Computed values

When Hf₄AlCN₄ in I4mm is calculated with r2SCAN meta-GGA, the heat of formation is -1.66 eV atom⁻¹.

When CaPtGa₆ in P4/mmm is calculated with HSE06 hybrid DFT (remark: doubtful: it includes the strain energy of another functional's geometry), the heat of formation is -0.52 eV atom⁻¹.

We ran r2SCAN meta-GGA on V₃Fe₂ in P4/mmm (remark: doubtful: it includes the strain energy of another functional's geometry) and found that its heat of formation is -0.02 eV atom⁻¹.

We ran AM05 on IrNi₃Ag₆Al₂ in P3m1 (remark: doubtful: it includes the strain energy of another functional's geometry) and found that its heat of formation is 0.10 eV atom⁻¹.

When MgCd₅Se₂Te₄ in P3m1 is calculated with r2SCAN meta-GGA, the heat of formation is -0.69 eV atom⁻¹.

When PbB₂O₄ in Cccm is calculated with r2SCAN-L (remark: doubtful: it includes the strain energy of another functional's geometry), the heat of formation is -2.07 eV atom⁻¹. In the lab, PbB2O4 (phase not stated) shows a formation enthalpy of -372 kcal/mol (polycrystal, 298 K, solution calorimetry).

We ran GGA-PBEsol on SrAu₂SnSe₄ in I222 and found that its heat of formation is -0.62 eV atom⁻¹.

We ran HSE06 hybrid DFT on Sr₂Ir₄InGe₃ in P-4m2 and found that its heat of formation is -0.60 eV atom⁻¹.

When Sc₈Ge₄TeSe₃ in R-3m is calculated with GGA-PBEsol, the heat of formation is -1.23 eV atom⁻¹.

When V₅CuCo₄ in P4/mmm is calculated with AM05 (remark: doubtful: it includes the strain energy of another functional's geometry), the heat of formation is -0.10 eV atom⁻¹.

We ran HSE06 hybrid DFT on IrCu₄Al₂ in R-3m and found that its heat of formation is -0.21 eV atom⁻¹.

We ran BEEF-vdW on Pb5Cd2Se2Te5 in R3m (remark: doubtful: it includes the strain energy of another functional's geometry) and found that its heat of formation is -0.41 eV atom⁻¹.

We ran GGA-PBEsol on KInC₂O₆ in R-3 and found that its heat of formation is -1.68 eV atom⁻¹.

When Ag₂SbGaTe₄ in C2 is calculated with GGA-PBEsol (remark: doubtful: it relaxed to a cell whose proportions differ from the given one's by over 8%), the heat of formation is -0.04 eV atom⁻¹.

When RbAlSe₂O₈ in P-3m1 is calculated with SevenNet-l3i5 (machine-learned potential), the heat of formation is -1.30 eV atom⁻¹.

When Sc₂TiO in P6₃/mmc is calculated with DFT-LDA, the heat of formation is -1.74 eV atom⁻¹.

We ran GGA-PBEsol on fergusonite YTaO₄ in C2/c and found that its heat of formation is -3.37 eV atom⁻¹. In experiments on it, the formation enthalpy is -2067 kJ/mol (powder, 298 K, oxide melt solution calorimetry).

We ran GGA-PBEsol on CrRu₈ in I4/mmm and found that its heat of formation is 0.12 eV atom⁻¹.

When SnBi₃O₇ in C222₁ is calculated with r2SCAN meta-GGA, the heat of formation is -1.38 eV atom⁻¹.

When BeAu2GeO4 in I-4 is calculated with HSE06 hybrid DFT, the heat of formation is -1.01 eV atom⁻¹.

When LiHg2AlSe4 in I-4 is calculated with AM05, the heat of formation is -0.61 eV atom⁻¹.

We ran optB88-vdW on NbSi in P63/mmc (remark: doubtful: it includes the strain energy of another functional's geometry) and found that its heat of formation is -0.21 eV atom⁻¹.

We ran AM05 on Cu₂CdTiTe₄ in I-42m and found that its heat of formation is -0.15 eV atom⁻¹.

When MnPt₄Zn in P4/mmm is calculated with GGA-PBEsol (remark: not the ground state), the heat of formation is -0.30 eV atom⁻¹.